First-principles data

## tetragonal NbMn<sub>3</sub>Pd<sub>12</sub> (P4/mmm)
DFT (r2SCAN) results
shear modulus μ: 69 GPa
Young's modulus of elasticity: 183 GPa

## orthorhombic Ca<sub>3</sub>Zn<sub>3</sub>Ga<sub>8</sub> (Immm), (011) face
DFT (r2SCAN) results
specific surface energy: 0.85 J/m²

## triclinic Ba<sub>8</sub>Sr<sub>7</sub>MoO<sub>4</sub>(O<sub>2</sub>)<sub>14</sub> (P1)
DFT (r2SCAN) results
V/N: 16.2 A^3/atom

## Gd3Ru2In4 (P-6)
DFT (r2SCAN) results
remark: the magnetic order is undecided
highest magnetic moment on any atom: 7.14 Bohr magnetons
μ_0M_s: 1.28 T
abs((N_↑ − N_↓)/(N_↑ + N_↓)) at E<sub>F</sub>: 11 %
magnetic energy difference ΔE = E<sub>other</sub> − E<sub>FM</sub> (lowest-energy other order): 14 meV per magnetic atom

## B2 ZrCo, (110) face
RPBE results
remark: on (110), next to Co and Zr
final-state energy E<sub>FS</sub> for CH<sub>4</sub> dissociation (adjacent fragments, RPBE): -0.30 eV

## monoclinic ZnIn<sub>2</sub>GeN<sub>4</sub> (Pc)
derived from HSE06, and from the study of doping limits (r2SCAN+rVV10, against HSE06's band edges) results
energy difference between the n-type and p-type doping limits: 1.63 eV

## orthorhombic Al<sub>2</sub>SeO<sub>6</sub> (Pnnm)
r2SCAN+rVV10 results
bulk modulus B: 181 GPa

## tetragonal CaLa<sub>4</sub>N<sub>4</sub> (I4/m)
r2SCAN+rVV10 results
remark: the magnetic order is undecided
highest magnetic moment on any atom: 0.05 Bohr magnetons
μ_0M_s: 0.07 T
abs((N_↑ − N_↓)/(N_↑ + N_↓)) at E<sub>F</sub>: 2 %

## CsAuSe2 (P4/mbm)
DFT (r2SCAN) results
V/N: 32.9 A^3/atom

## orthorhombic Ti<sub>3</sub>TaN<sub>2</sub> (Cmcm), (130) face
DFT (r2SCAN) results
specific surface energy: 2.54 J/m²

## Cs2GeTe4 (Pnma)
DFT (r2SCAN) results
V/N: 41.6 A^3/atom

## tetragonal LiCuP (P4/nmm)
DFT (r2SCAN) results
V/N: 14.0 A^3/atom

## Bi2TiO5 (Cmc21)
DFT (r2SCAN) results
hole polaron level depth (ε<sub>pol</sub> − E<sub>VBM</sub>): 1.20 eV
self-trapping energy E<sub>ST</sub> of a hole: 0.428 eV

## monoclinic Ba<sub>2</sub>Ag<sub>2</sub>HfSe<sub>5</sub> (C2/m)
r2SCAN+rVV10 results
formation energy: -1.47 eV/atom

## tetragonal CdZn<sub>3</sub>S<sub>4</sub> (I-42m), (110) face, against: water
r2SCAN+rVV10 results
ionisation potential from a semi-local functional: 6.31 eV
semilocal EA: 4.02 eV

## CuGa (Pnma), (100) surface
RPBE results
WF: 4.13 eV

## Ti3BiTe (P4/nmm)
DFT (r2SCAN) results
bulk modulus B: 37 GPa

## Pd4Si (Cmmm)
DFT (r2SCAN) results
theoretical energy band gap: 0.00 eV

## triclinic K<sub>3</sub>In<sub>2</sub>Te<sub>4</sub> (P-1)
DFT (r2SCAN) results
shear modulus μ: 4 GPa
Young's modulus of elasticity: 11 GPa

## realgar (As<sub>4</sub>S<sub>4</sub>) (P2<sub>1</sub>/c), F interstitial
the study of a defect in DD-RSH-CAM (with r2SCAN+rVV10's lattice and size correction) results
depth of the defect donor level below the conduction band edge (DD-RSH-CAM functional): 1.87 eV
defect acceptor ionization energy E<sub>A</sub> − E<sub>V</sub> from DD-RSH-CAM: 1.29 eV
min(E<sub>T</sub> − E<sub>V</sub>, E<sub>C</sub> − E<sub>T</sub>) for the deepest defect level in DD-RSH-CAM: 1.29 eV

## BaSrAlTaO6 (F-43m)
DD-r2SCANH with spin-orbit coupling results
theoretical energy band gap: 6.11 eV

## rhombohedral Sb<sub>2</sub>TeSe<sub>2</sub> (R-3m)
derived from HSE06, and from the study of doping limits (r2SCAN+rVV10, against HSE06's band edges) results
energy difference between the n-type and p-type doping limits: 0.52 eV

## rhombohedral Bi, spin polarisation off
DFT (r2SCAN) results
V/N: 36.8 A^3/atom
experiment: Bi (R-3m): volume 35.38 Å³/atom (diffraction)

## orthorhombic Ba<sub>3</sub>Bi<sub>4</sub> (Cmcm)
r2SCAN+rVV10 results
V/N: 39.3 A^3/atom

## LaBi3Te6 (P21/m)
DFT (r2SCAN) results
formation energy: -0.65 eV/atom

## Y3Fe5Al19 (Cmcm)
DFT (r2SCAN) results
formation energy: -0.28 eV/atom

## orthorhombic TlAgS (Pnma)
r2SCAN+rVV10 results
crystal density: 8.58 g/cm3
signed distance to the hull of all other phases (positive above): 3 meV/atom
E<sub>coh</sub> per atom: 3.14 eV/atom

## tetragonal Fe<sub>6</sub>Ga<sub>2</sub>N (P4/mmm), (001) face
DFT (r2SCAN) results
specific surface energy: 1.39 J/m²

## rhombohedral CoTiO<sub>3</sub> (R-3)
hybrid DFT (HSE06) results
formation energy: -2.54 eV/atom
experiment: formation enthalpy -1208 kJ/mol (298 K, Kubaschewski's thermochemical tables)

## rhombohedral SnGe<sub>7</sub>Te<sub>8</sub> (R3m), Ge-site Na
the study of a defect (r2SCAN+rVV10, against HSE06's band edges) results
ΔE<sub>f</sub> of the defect at midgap under optimal growth conditions for its formation: -0.34 eV

## orthorhombic Sc<sub>2</sub>SeS<sub>2</sub> (Fddd), (012) face
DFT (r2SCAN) results
specific surface energy: 0.63 J/m²

## orthorhombic TiSn<sub>15</sub>O<sub>32</sub> (Fmmm)
r2SCANh results
theoretical energy gap including spin-orbit interaction: 3.06 eV
crystal density: 6.83 g/cm3
signed distance to the hull of all other phases (positive above): 8 meV/atom